DFT results

[DFT (PBEsol)] HfSnS2Te2, sheet, in-plane uniaxial ε = +1.5%, ⊥ shortest lattice translation: theoretical bandgap energy = 0.0 eV
[WC] SnSi5 (I-4m2): theoretical bandgap energy = 0.2 eV
[DFT (PBE)] CuCo3 (P-6m2), +1.12% shear strain between [1-100] and [0001]: theoretical bandgap energy = 0.0 eV
[HSE06@PBE] Au3AsS3 (R3m): theoretical bandgap energy = 1.4 eV
[DFT (PBE)] SrI2 (No. 225), +3% (001) biaxial strain, out-of-plane dimension fixed: theoretical bandgap energy = 3.1 eV
[DFT (PBEsol)] Zn2GeSiN4 (Pc): theoretical bandgap energy = 2.6 eV
[hybrid DFT (HSE06)] HfSnS2Se2 (P2/m), +3% biaxial strain in the (100) plane: theoretical bandgap energy = 0.0 eV
[GW (G₀W₀@PBE)] CsKMgSe2 (P-4m2), at 1.5 GPa: theoretical bandgap energy = 3.0 eV
[PBEsol+D3] Cu2In2S3Se (C2) (remark: doubtful: the gap is so narrow that the bands may be crossed or inverted): theoretical bandgap energy = 0.0 eV; vs experiment: CuInS1.5Se0.5 (alloy, I-42d): band gap = 1.3 eV (film, spray pyrolysis)
[DFT (r2SCAN)] LaLuAl2O6 (No. 125): theoretical bandgap energy = 4.0 eV
[GW (G₀W₀@LDA)] SrCl2 (Pnnm): theoretical bandgap energy = 8.0 eV; vs experiment: SrCl2 (Fm-3m): band gap = 7.5 eV
[DFT-LDA] SnGe5Se2Te4 (No. 8), [001] axis strained by +2%, remaining dimensions unchanged: theoretical bandgap energy = 0.3 eV
[PBE0@PBE] rock-salt BaS: theoretical bandgap energy = 3.8 eV; vs experiment: band gap = 3.8 eV (rock salt, indirect)
[DFT (PBEsol)] c-BN, uniaxial strain ∥ [111]: +1.5%: theoretical bandgap energy = 4.2 eV; vs experiment: unstrained BN (zincblende, F-43m): band gap = 6.4 eV (300 K, indirect)
[DFT (r2SCAN)] La2GaScO6 (P4/mmm), at 10 GPa: theoretical bandgap energy = 3.4 eV
[DFT (PBE)] Cd6S3Se2Te (Cm): theoretical bandgap energy = 0.5 eV
[PBEsol0] Ge3Sn (No. 156) (remark: doubtful: the step to a band edge, which was taken from another method's bands, may not hold here): theoretical bandgap energy = 0.5 eV
[PBE+D3] AlPS2Te2 (C2), -1.5% biaxial strain in the (001) plane: theoretical bandgap energy = 0.6 eV
[LAK] ZrPb3S8, sheet: theoretical bandgap energy = 0.4 eV
[DFT (PBE)] Au2Cu2In3Sn (No. 25): theoretical bandgap energy = 0.0 eV
[DFT (PBEsol)] Al3As2Sb (No. 44): theoretical bandgap energy = 1.0 eV
[DFT (PBEsol)] La5Sn3 (No. 193), +1% biaxial strain parallel to (10-10): theoretical bandgap energy = 0.0 eV
[GW (G₀W₀@LDA)] WZ AlAs: theoretical bandgap energy = 2.2 eV; vs experiment: AlAs (F-43m): band gap = 2.16 eV (298 K)
[DFT (r2SCAN)] Bi2SSe2, sheet: theoretical bandgap energy = 1.2 eV
[PBE+D3] SiP2O7 (No. 176): theoretical bandgap energy = 5.7 eV
[PBE0] Sr2InTaO6 (Fm-3m): theoretical bandgap energy = 6.7 eV; vs experiment: Sr2InTaO6 (P21/c): band gap = 3.84 eV (powder, diffuse reflectance)
[hybrid DFT (HSE06)] Co2CO (No. 187): theoretical bandgap energy = 0.0 eV
[HSE06@PBE] Cd4S2SeTe (No. 8), uniaxial strain ∥ [010]: +1.5%: theoretical bandgap energy = 1.3 eV
[HSE06@PBE] PbSiC2 (P3m1): theoretical bandgap energy = 1.2 eV
[AM05] Ba2SiVS6 (No. 164): theoretical bandgap energy = 0.0 eV
[DFT (PBEsol)] VHfCN (No. 160), uniaxial strain ∥ [1-100]: -1%: theoretical bandgap energy = 0.0 eV
[hybrid DFT (HSE06)] TiGeO4 (No. 216), in the SiGeO4 lattice: theoretical bandgap energy = 7.0 eV